DFT results

rhombohedral HfTaGaC in R3m, No. 160
functional: PBEsol
volume: 14.8 Å³ per atom

tetragonal LiLaCu2O4 in P4_2/mmc, No. 131
functional: r2SCAN
largest local moment: 0.55 μ_B
magnetization: 0.00 T
min(E_non-FM) − E_FM: -50 meV per magnetic atom

triclinic Na3La3Mo20S46 in P1, No. 1
functional: a learned potential, on a structure that the potential relaxed and DFT didn't
MLIP-relaxed volume (no DFT relaxation): 18.86 Å³ per atom
MLFF formation energy E_form of the MLFF-optimised structure without DFT re-optimisation: -1.100 eV/atom
ML-potential decomposition energy (negative if stable, structure relaxed by the potential and not by DFT): 40 meV atom⁻¹

monoclinic CaFe2O4 in C2/c, No. 15
functional: r2SCAN+U
formation energy per atom: -2.13 eV/atom
lab value: CaFe2O4 (Pnma): formation enthalpy -363.47 kcal/mol (single crystal, 298 K)

orthorhombic Li3CuO2 in Ibam, No. 72
functional: r2SCANh
volume: 9.1 Å³ per atom

orthorhombic Sr2CdP2 in Cmc2_1, No. 36
functional: HSE06
formation energy per atom: -1.02 eV/atom

orthorhombic Rb5S2Cl in P2_12_12_1, No. 19
functional: r2SCAN+rVV10
formation energy per atom: -1.47 eV/atom

berdesinskiite (TiV2O5)
functional: r2SCAN
volume: 10.4 Å³ per atom

hexagonal ZrMn2 in P6_3/mmc, No. 194
functional: r2SCAN
volumetric mass density: 6.70 g/cm^3
E_compound − E_competing phases: -75 meV atom⁻¹
E_coh: 4.22 eV/atom
electronic density of states at the Fermi level N(E_F): 0.49 per eV per atom

LiMgH3 in R-3
functional: HSE06
computed electronic band gap: 4.97 eV

triclinic (CH5N)(C2N2S3) in P1, No. 1
functional: r2SCAN+D4
formation energy per atom: 0.12 eV/atom

orthorhombic Tl2FeVF6 in Immm, No. 71
functional: r2SCAN+U
volume: 14.7 Å³ per atom

tetragonal KMn2SbTe in I4mm, No. 107
functional: r2SCAN
largest local moment: 4.19 μ_B
magnetization: 0.00 T
min(E_non-FM) − E_FM: -333 meV per magnetic atom

YbZnPb in P63mc
functional: r2SCAN
bulk elastic modulus: 52 GPa

rhombohedral Ca3AgRuO6 in R-3c, No. 167
functional: r2SCAN with spin-orbit coupling, self-consistent
magnetic anisotropy constant K (r²SCAN, self-consistent): 2.64 MJ/m³
MCA energy per magnetic atom calculated self-consistently with r²SCAN: 2.305 meV

cubic Ca2AuSb in Fm-3m, No. 225
functional: r2SCAN+rVV10
volume: 25.8 Å³ per atom

delafossite CuFeO2 in R-3m, compare: mixture
functional: PBEsol
PBEsol equilibrium volume: 10.93 Å³ per atom
PBEsol formation energy: -0.893 eV/atom
highest PBEsol on-site magnetic moment: 3.35 μ_B
lab value: volume 11.41 Å³/atom (diffraction), formation enthalpy -512.9 kJ/mol (298 K)

hexagonal Zr2Re3Os in P6_3/mmc, No. 194
functional: PBE
volume: 17.4 Å³ per atom

orthorhombic CrVO4 in Pnc2, No. 30
functional: r2SCAN
net magnetization: 0.50 μB per atom

hexagonal YBr3 in P6_3/mmc, No. 194
functional: r2SCAN+D4
volumetric mass density: 3.49 g/cm^3
E_compound − E_competing phases: 93 meV atom⁻¹
lab value: YBr3 (FeCl3 type, R-3): density 3.95 g/cm³

cubic Tl3(SO4)F in Fm-3m, No. 225
functional: r2SCAN+rVV10
volumetric mass density: 7.20 g/cm^3
E_compound − E_competing phases: 35 meV atom⁻¹
E_coh: 3.97 eV/atom

rhombohedral ScReZn in R3m, No. 160
functional: r2SCAN
volume: 17.0 Å³ per atom

rhombohedral RbLiLu2Te4 in R-3m, No. 166
functional: r2SCAN
net magnetization: 0.00 μB per atom

monoclinic Li5Cr2H13 in C2/m, No. 12
functional: PBEsol
net magnetization: 0.00 μB per atom